First-principles data

| Formula | Symmetry | System | Theory | Remark | ω_max(Γ) [cm^-1] | experimental value |
|---|---|---|---|---|---|---|
| MgCdHgSe3 | P3m1, no. 156 | - | PBEsol | without LO-TO splitting | 280 | - |
| Sr2InPO6 | Fm-3m, no. 225 | - | PBEsol | without LO-TO splitting | 831 | - |
| BaPbAsI | Pmm2 | - | PBE | without LO-TO splitting | 162 | - |
| Ga2AlAs3 | P3m1, no. 156 | +1.6% biaxial strain parallel to (0001) | GFN1-xTB (tight binding) | without LO-TO splitting | 323 | - |
| TaSe2 (tantalum diselenide) | - | sheet, both in-plane lattice constants changed by -2% | PBE | without LO-TO splitting | 260 | - |
| cubic CsO4Cl | F-43m, no. 216 | +1.2% biaxial strain parallel to (111) | PBE | without LO-TO splitting | 1017 | - |
| NaFeAs (sodium iron arsenide) | P4/nmm, no. 129 | +2% strain applied along the [001] axis | PET-OMat-S (machine-learned potential) | without LO-TO splitting | 274 | unstrained NaFeAs (P4/nmm): highest zone-centre phonon 281 cm⁻¹ (single crystal, polarised Raman scattering) |
| AuInV4Se8 | F-43m, no. 216 | - | MACE-MPA-0 (machine-learned potential) | without LO-TO splitting | 255 | - |
| cubic potassium antimonide | - | - | MACE-MPA-0 (machine-learned potential) | without LO-TO splitting | 125 | - |
| PdCd7 | Pmm2, no. 25 | - | PET-OMAD-S (machine-learned potential) | without LO-TO splitting | 168 | - |
| ZrCl (zirconium monochloride) | - | sheet, both in-plane lattice constants changed by -0.8% | PET-OMAD-S (machine-learned potential) | without LO-TO splitting | 300 | - |
| HfPtS4 | P2/m, no. 10 | - | PET-OMat-S+D3(BJ) (machine-learned potential) | without LO-TO splitting | 353 | - |
| SnSSe | - | sheet | PBEsol | without LO-TO splitting | 339 | - |
| CuZn5O6 | P3m1 | - | MACE-MPA-0 (machine-learned potential) | without LO-TO splitting | 509 | - |
| BiNbO4 (bismuth niobate) | Cmmm, no. 65 | - | PET-OMAD-S (machine-learned potential) | without LO-TO splitting | 724 | BiNbO4 (Pnna): highest zone-centre phonon 894 cm⁻¹ (powder, Raman scattering at room temperature) |
| B2 AuZn | Pm-3m | -2% biaxial strain in the (001) plane | PBEsol | without LO-TO splitting | 154 | - |